Calculated properties

beta-gallium selenide in P6₃/mmc, hexagonal by HSE06 => calculated smallest direct band-gap energy E_g,dir 1.66 eV, calculated band gap with SOC 1.64 eV [experiment: smallest direct gap = 1.97 eV (powder, diffuse reflectance), band gap = 2.0 eV]
BaCu₂Se₂ in Pnma, orthorhombic by HSE06 => calculated smallest direct band-gap energy E_g,dir 1.69 eV, calculated band gap with SOC 1.64 eV [experiment: band gap = 1.63 eV (diffuse reflectance), band gap = 1.8 eV (powder, 295 K, diffuse reflectance)]
La2SiO4Se in Pbcm by HSE06 => calculated smallest direct band-gap energy E_g,dir 3.83 eV, calculated band gap with SOC 3.72 eV, density 5.77 g/cm3, ΔE vs. competing phases -24 meV atom⁻¹ [experiment: density = 5.813 g/cm³ (orthorhombic, single crystal, 111 K, calculated from X-ray cell)]
Sc₃InS₆ in C2/c, monoclinic by HSE06 => calculated smallest direct band-gap energy E_g,dir 2.33 eV, calculated band gap with SOC 2.18 eV
Sr₆Ru₃O₁₄ in P3, trigonal by HSE06 => calculated smallest direct band-gap energy E_g,dir 1.21 eV
ErCu₂ScTe₄ in P3m1, trigonal by HSE06 (remark: 4f levels left out) => calculated smallest direct band-gap energy E_g,dir 1.49 eV, calculated band gap with SOC 0.72 eV
chalcopyrite AgAlSe2 in I-42d by r2SCANh => calculated smallest direct band-gap energy E_g,dir 2.41 eV, density 4.95 g/cm3, ΔE vs. competing phases -66 meV atom⁻¹ [experiment: band gap = 2.55 eV (chalcopyrite), density = 5.07 g/cm³ (chalcopyrite, X-ray)]
In₂SnO₅ in Pnma, orthorhombic by HSE06 => calculated smallest direct band-gap energy E_g,dir 2.71 eV, calculated band gap with SOC 2.56 eV, density 7.11 g/cm3, ΔE vs. competing phases 84 meV atom⁻¹
PS in Pbcn, orthorhombic by HSE06 => calculated smallest direct band-gap energy E_g,dir 2.07 eV
SrGa₂B₂O₇ in Cmcm, orthorhombic by HSE06 => calculated smallest direct band-gap energy E_g,dir 6.12 eV, calculated band gap with SOC 5.97 eV, density 4.25 g/cm3, ΔE vs. competing phases 2 meV atom⁻¹
Hg₃In₂Se₆ in R3, rhombohedral by HSE06 => calculated smallest direct band-gap energy E_g,dir 0.95 eV
Sm₃WO₇ in C222₁, orthorhombic by HSE06 (remark: 4f levels left out) => calculated smallest direct band-gap energy E_g,dir 1.61 eV
α-sodium aluminate by HSE06 => calculated smallest direct band-gap energy E_g,dir 6.86 eV
HgCd4Te5 in R3m by HSE06 => calculated smallest direct band-gap energy E_g,dir 0.98 eV, calculated band gap with SOC 0.68 eV [experiment: HgCd4Te5 (alloy, F-43m): band gap = 1.05 eV (300 K, optical transmission)]
MgCdTi2O6 in R3 by HSE06 => calculated smallest direct band-gap energy E_g,dir 5.06 eV, calculated band gap with SOC 4.89 eV, density 4.99 g/cm3, ΔE vs. competing phases 11 meV atom⁻¹
gallium phosphide by HSE06 => calculated smallest direct band-gap energy E_g,dir 2.79 eV, calculated band gap with SOC 2.23 eV [experiment: smallest direct gap = 2.78 eV (298 K, at zone centre), band gap = 2.25 eV (zincblende, indirect)]